First-principles data

Task: estimate the r2SCAN+rVV10 result for In₇IrAs₈S₃₂ (space group I-4, #82).
Answer: bulk modulus 23 GPa

Q: What does r²SCAN give for LaVO4 (space group I41/a)?
A: The shear modulus is 48 GPa and the Young's modulus is 128 GPa.

Task: estimate the r²SCAN result for CoIr₃(111) (space group Pm-3m, #221).
Answer: work function 5.31 eV

Task: estimate the r2SCAN+rVV10 result for MgCdSi₂P₄(110) (space group I-4, #82).
Answer: surface energy 0.99 J/m²

Task: estimate the r²SCAN result for Co₁₄Pd(001) (space group P4₂/mnm, #136).
Answer: surface energy 2.06 J/m²

Task: estimate the r²SCAN result for Y₂Fe₅Ni₃B₂ (space group P6mm, #183).
Answer: calculated band gap 0.00 eV

In experiments on KScO2 (R-3m), the density is 3.46 g/cm³ (α-NaFeO2 type, powder).
Task: estimate the r2SCAN+rVV10 result for KScO₂ (space group R-3m, #166).
Answer: density 3.57 g/cm³, energy above competing phases -126 meV/atom and cohesive energy 5.80 eV/atom

Task: estimate the HSE result for Ca2Ta2O7 (space group P21/c).
Answer: calculated band gap 5.96 eV

Q: What does r²SCAN give for Pm₂SeO₆ (space group P2₁/c, #14)?
A: The formation energy is -2.50 eV per atom.

Q: What does r2SCAN+rVV10 give for KBaBiO4 (space group P4/nmm)?
A: The shear modulus is 38 GPa and the Young's modulus is 99 GPa.

Task: estimate the r²SCAN result for AgCu₂AsTe₄(102) (space group I-42m, #121) (slab: large).
Answer: adsorption energy of H by r2SCAN -0.13 eV, adsorption energy of Cl by r2SCAN -0.20 eV and adsorption energy of H less that of Cl by r2SCAN 0.07 eV

Q: What does r2SCAN+rVV10 give for Cd₂ZnSe₂S (space group Cmc2₁, #36)?
A: The bulk modulus is 62 GPa.

Q: What does HSE give for rutile SnO2 (space group P42/mnm)?
A: The complexity factor of the electrons in HSE06 is 1, the electron mass in HSE06, in the lightest direction is 0.21 mₑ, the electron mass in HSE06, in the heaviest direction is 0.26 mₑ, the assured complexity factor of the electrons in HSE06 is 1 and the assured density-of-states mass of the electrons in HSE06 is 0.23 mₑ.

Task: estimate the HSE result for Ga₂Ge₂O₇ (space group C2/c, #15).
Answer: calculated band gap 4.79 eV

Q: What does r²SCAN give for LiMoN₂ (space group R3m, #160) (remark: the magnetic order is undecided)?
A: The largest atomic moment is 0.12 μB, the magnetisation is 0.09 T, the size of the spin polarisation at Fermi level is 32 % and the lead of parallel spins over the best other order is 2 meV per magnetic atom.

In the lab, Ga2Se3 (Cc) shows a volume of 24.56 Å³/atom (diffraction).
Task: estimate the r2SCAN+rVV10 result for beta-digallium triselenide (space group Cc, #9).
Answer: volume 24.6 Å³ per atom